Zn3GaAlO6 [R3m, No. 160], -3% uniaxial deformation along [0001] by DFT-PBEsol → lattice constant a 3.185 Å, lattice constant c 40.32 Å, density 5.470 g/cm³, mean distance to the nearest neighbour 1.933 Å, shortest distance from O to its first shell of neighbours 1.839 Å, longest distance from O to its first shell of neighbours 2.033 Å
CaMnF4 [I4/mcm, No. 140], (001) in-plane biaxial strain of -1.2% by DFT-PBE → lattice constant a 5.394 Å, lattice constant c 10.87 Å, density 3.591 g/cm³, mean distance to the nearest neighbour 2.135 Å, shortest distance from Mn to its first shell of neighbours 2.089 Å, longest distance from Mn to its first shell of neighbours 2.089 Å
ScNbH2 [Pmmm, No. 47], (100) in-plane biaxial strain of +1.2% by DFT-PBE → lattice constant a 3.049 Å, lattice constant b 3.126 Å, lattice constant c 4.975 Å, density 4.898 g/cm³, mean distance to the nearest neighbour 1.959 Å, shortest distance from Sc to its first shell of neighbours 2.029 Å
MoCrO6 [Amm2], +2.4% biaxial strain in the (001) plane by DFT-PBEsol → lattice constant a 7.054 Å, lattice constant b 5.800 Å, lattice constant c 5.494 Å, density 3.604 g/cm³, mean distance to the nearest neighbour 1.692 Å, shortest distance from Cr to its first shell of neighbours 1.582 Å
Pt7CoGeSn3 [Pm] by DFT-PBE → lattice constant a 5.829 Å, lattice constant b 3.994 Å, lattice constant c 8.674 Å, β of the conventional cell 92.00 °
MnCu2SiO5 [P4/nmm, No. 129] by PBE+U → lattice constant a 6.867 Å, lattice constant c 4.188 Å
NaCaNi2F7 [Imma] by PBE+U → lattice constant a 7.244 Å, lattice constant b 7.454 Å, lattice constant c 10.37 Å
Cd4SeS3 [P-43m] by DFT (r2SCAN) → lattice constant a 5.941 Å, density 4.947 g/cm³, mean distance to the nearest neighbour 2.563 Å
FeSi-type RuSi [P213], -3% uniaxial strain along [111] by DFT-PBE → lattice constant a 4.710 Å, density 8.216 g/cm³, mean distance to the nearest neighbour 2.385 Å, shortest distance from Ru to its first shell of neighbours 2.348 Å, longest distance from Ru to its first shell of neighbours 2.910 Å, mean transverse strain 0.722 % [experiment: unstrained RuSi (FeSi type, P213): a = 4.703 Å, density 8.25 g/cm³]
AlBN2 [P3m1, No. 156], (0001) in-plane biaxial strain of -1% by DFT-PBEsol → lattice constant a 2.813 Å, lattice constant c 9.383 Å, density 3.398 g/cm³, mean distance to the nearest neighbour 1.653 Å, shortest distance from N to its first shell of neighbours 1.518 Å, longest distance from N to its first shell of neighbours 1.893 Å
LaZn2 [P6/mmm], at 4 GPa by DFT-PBEsol → lattice constant a 4.556 Å, lattice constant c 3.365 Å, density 7.401 g/cm³, mean distance to the nearest neighbour 2.795 Å, shortest distance from Zn to its first shell of neighbours 2.631 Å, longest distance from Zn to its first shell of neighbours 2.631 Å
ordered PbZr0.5Ti0.5O3 [P4mm, No. 99], (001) in-plane biaxial strain of -2% by DFT-PBEsol → lattice constant a 3.909 Å, lattice constant c 8.816 Å, density 8.006 g/cm³, mean distance to the nearest neighbour 2.045 Å, shortest distance from Ti to its first shell of neighbours 1.756 Å, longest distance from Ti to its first shell of neighbours 1.756 Å
InSn2N [P63/mmc, No. 194] by DFT-PBE → lattice constant a 3.332 Å, lattice constant c 17.88 Å, density 7.074 g/cm³, mean distance to the nearest neighbour 2.660 Å
Ti2N2O [Cmc21], -1% uniaxial strain along [100] by DFT-PBEsol → lattice constant a 9.924 Å, lattice constant b 6.016 Å, lattice constant c 5.443 Å, density 2.856 g/cm³, mean distance to the nearest neighbour 1.841 Å, shortest distance from Ti to its first shell of neighbours 1.807 Å
W3Al [Immm], +1.2% uniaxial strain along [001] by DFT-PBE → lattice constant a 3.186 Å, lattice constant b 4.450 Å, lattice constant c 8.959 Å, density 15.13 g/cm³, mean distance to the nearest neighbour 2.697 Å, shortest distance from Al to its first shell of neighbours 2.737 Å
In2Al2N3Sb [P3m1] by r2SCAN+D3(BJ) → lattice constant a 3.211 Å, lattice constant c 14.66 Å, density 5.673 g/cm³, mean distance to the nearest neighbour 2.073 Å, shortest distance from In to its first shell of neighbours 2.063 Å, longest distance from In to its first shell of neighbours 2.240 Å
orthorhombic zinc silicon nitride [Pna21, No. 33], at a pressure of 20 GPa by DFT (r2SCAN) → lattice constant a 5.095 Å, lattice constant b 6.094 Å, lattice constant c 4.903 Å, density 5.301 g/cm³, mean distance to the nearest neighbour 1.770 Å, shortest distance from Zn to its first shell of neighbours 1.968 Å [experiment: ZnSiN2 (Pna21): a = 5.246, b = 6.28, c = 5.022 Å (powder XRD, on the paper's own axes)]
LuSi2NbO8 [I-4m2, No. 119], (001) in-plane biaxial strain of +1.5% by DFT-PBEsol → lattice constant a 6.691 Å, lattice constant c 5.878 Å, density 5.705 g/cm³, mean distance to the nearest neighbour 1.724 Å, shortest distance from Lu to its first shell of neighbours 2.193 Å, longest distance from Lu to its first shell of neighbours 2.311 Å
Ni3Sn2Sb2 [Cm, No. 8], (001) in-plane biaxial strain of +2% by DFT (LDA) → lattice constant a 12.28 Å, lattice constant b 4.071 Å, lattice constant c 5.118 Å, density 8.792 g/cm³, mean distance to the nearest neighbour 2.564 Å, shortest distance from Sn to its first shell of neighbours 2.527 Å
Hf2Zr2CN2 [R3m, No. 160], (0001) in-plane biaxial strain of +1.5% by DFT-PBEsol → lattice constant a 3.263 Å, lattice constant c 31.45 Å, density 9.952 g/cm³, mean distance to the nearest neighbour 2.264 Å, shortest distance from N to its first shell of neighbours 2.239 Å, longest distance from N to its first shell of neighbours 2.326 Å
ordered GaAs0.6Sb0.4 [R3m, No. 160] by DFT-PBE → lattice constant a 4.201 Å, lattice constant c 51.47 Å, density 5.173 g/cm³, mean distance to the nearest neighbour 2.526 Å, shortest distance from As to its first shell of neighbours 2.484 Å, longest distance from As to its first shell of neighbours 2.548 Å
ZrNbF6 [Fm-3m], +1% biaxial strain in the (111) plane by DFT-PBE → lattice constant a 8.364 Å, density 3.386 g/cm³, mean distance to the nearest neighbour 2.085 Å, shortest distance from Zr to its first shell of neighbours 2.084 Å, longest distance from Zr to its first shell of neighbours 2.084 Å, strain normal to the (111) plane -1.868 %
TiNbRu2 [Pmma, No. 51], (001) in-plane biaxial strain of -2% by DFT-PBE → lattice constant a 4.334 Å, lattice constant b 3.018 Å, lattice constant c 9.162 Å, density 9.503 g/cm³, mean distance to the nearest neighbour 2.631 Å, shortest distance from Ru to its first shell of neighbours 2.616 Å
TaNbN [P4/nmm, No. 129] by DFT-PBEsol → lattice constant a 3.122 Å, lattice constant c 7.911 Å, density 12.40 g/cm³, mean distance to the nearest neighbour 2.202 Å
nickel monosilicide (NiSi) [Pmmn, No. 59], (100) in-plane biaxial strain of +1.2% by DFT-PBEsol → lattice constant a 2.904 Å, lattice constant b 3.296 Å, lattice constant c 4.739 Å, density 6.353 g/cm³, mean distance to the nearest neighbour 2.362 Å, shortest distance from Si to its first shell of neighbours 2.362 Å [experiment: NiSi (Pmmn): a = 3.027 Å (powder XRD, on the paper's own axes); unstrained NiSi (Pnma): density 5.93 g/cm³]
Ho3Mn4Au4 [Fmm2, No. 42] by DFT-PBE → lattice constant a 10.78 Å, lattice constant b 11.14 Å, lattice constant c 7.711 Å
LaAgO2 [R-3m], -2% uniaxial strain along [0001] by DFT-PBEsol → lattice constant a 3.822 Å, lattice constant c 17.82 Å, density 6.161 g/cm³, mean distance to the nearest neighbour 2.101 Å, shortest distance from La to its first shell of neighbours 2.412 Å, longest distance from La to its first shell of neighbours 2.412 Å
MnNbP2 [P-3m1, No. 164], at a pressure of 4.5 GPa by DFT-PBE → lattice constant a 3.276 Å, lattice constant c 6.052 Å, density 6.191 g/cm³, mean distance to the nearest neighbour 2.375 Å, shortest distance from Mn to its first shell of neighbours 2.325 Å, longest distance from Mn to its first shell of neighbours 2.325 Å
24R-carborundum by DFT-PBEsol → lattice constant a 3.079 Å, lattice constant c 60.40 Å, density 3.223 g/cm³, mean distance to the nearest neighbour 1.885 Å, shortest distance from Si to another atom 1.884 Å [experiment: a = 3.079, c = 67.996 Å (27R); SiC (4-layer polytype, P63mc): density 3.2 g/cm³ (ceramic, sintered, mixed 4H/6H, powder with 1.69 wt% O)]
Li2PbTiSe4 [Pmm2, No. 25] by DFT-PBEsol → lattice constant a 3.794 Å, lattice constant b 5.277 Å, lattice constant c 8.724 Å, density 5.560 g/cm³, mean distance to the nearest neighbour 2.630 Å
Ca4BiAs [I4mm, No. 107], at a pressure of 2 GPa by DFT-PBEsol → lattice constant a 4.561 Å, lattice constant c 16.12 Å, density 4.400 g/cm³, mean distance to the nearest neighbour 3.032 Å, shortest distance from Ca to its first shell of neighbours 2.969 Å, longest distance from Ca to its first shell of neighbours 3.804 Å
monoclinic AlNbO4 [C2/m], +1% uniaxial strain along [001] by DFT-PBEsol → lattice constant a 12.14 Å, lattice constant b 3.763 Å, lattice constant c 6.539 Å, density 4.304 g/cm³, mean distance to the nearest neighbour 1.865 Å, shortest distance from O to its first shell of neighbours 1.798 Å [experiment: AlNbO4 (C2/m): a = 12.156, b = 3.735, c = 6.489 Å (X-ray powder diffraction, on the paper's own axes)]